compound	symmetry	experiment	theory	cell volume per atom [Å^3/atom]
CuAl2SbSe2	Cmc21	-	r2SCAN meta-GGA	24
LuZnAlC2	P3m1	-	r2SCAN+rVV10	12
Ba6AuInN2	P-6m2	-	r2SCAN meta-GGA	34
CsI2F	P4/mmm	-	r2SCAN+rVV10	37
Ra3SnS4	Cmc21	-	r2SCAN+rVV10	32
Sc3Ti2N5	I4/mmm	-	r2SCAN meta-GGA	11
RaBaNH	R-3m	-	r2SCAN+rVV10	25
sodium amide	Cmcm	NaNH2 (Fddd): volume 11.79 Å³/atom (diffraction)	r2SCAN+D3	9
CuAlP4	P43	-	r2SCAN meta-GGA	19
NdOs2Ir2B4	P-4	-	r2SCAN+rVV10	13
LuAc2CoO6	R-3	-	r2SCAN+U	13
CsClF2	R-3m	-	HSE06 hybrid DFT	31
barium calcium tungstate	I4/m	volume 14.76 Å³/atom (diffraction)	r2SCAN meta-GGA	15
Rb3V5O14	P31m	volume 15.78 Å³/atom (293 K, diffraction)	r2SCAN meta-GGA	16
LuPO4	P6222	LuPO4 (I41/amd): volume 11.44 Å³/atom (298 K, diffraction)	r2SCAN meta-GGA	14
TlScO2	R-3m	-	HSE06 hybrid DFT	15
lithium calcium silicate	Cm	Li2CaSiO4 (I-42m): volume 10.33 Å³/atom (diffraction)	DFT (PBEsol)	11
Sb2Se2S	R-3m	-	r2SCAN+rVV10	26
TiSiTe	P4/nmm	-	rev-vdW-DF2	20
Bi2TeI	R-3m	-	rev-vdW-DF2	38
Hg2SiSBr3	P-1	-	r2SCAN+rVV10	29
ZnAl2S4	Fd-3m	volume 17.88 Å³/atom (diffraction)	r2SCAN+rVV10	18
Na2SiN2	Pbcn	-	r2SCAN meta-GGA	12
rubidium aluminate	Fd-3m	volume 15.47 Å³/atom (diffraction)	HSE06 hybrid DFT	16
K2Au	I4/mmm	-	DFT (PBE)	44
AgS	R3m	-	r2SCAN meta-GGA	25
Na5PS4Br2	Amm2	-	r2SCAN+rVV10	25
NaAgF4	I4/mcm	volume 13.50 Å³/atom (diffraction)	HSE06 hybrid DFT	14
epsilon-Ag3Sn	-	volume 18.49 Å³/atom (diffraction)	r2SCAN meta-GGA	19
YTi2Ga4	I4/mmm	volume 17.65 Å³/atom (diffraction)	r2SCAN+rVV10	18
LaSnH	P4/nmm	-	r2SCAN meta-GGA	24
NaSr3SbO6	R-3c	-	r2SCAN meta-GGA	15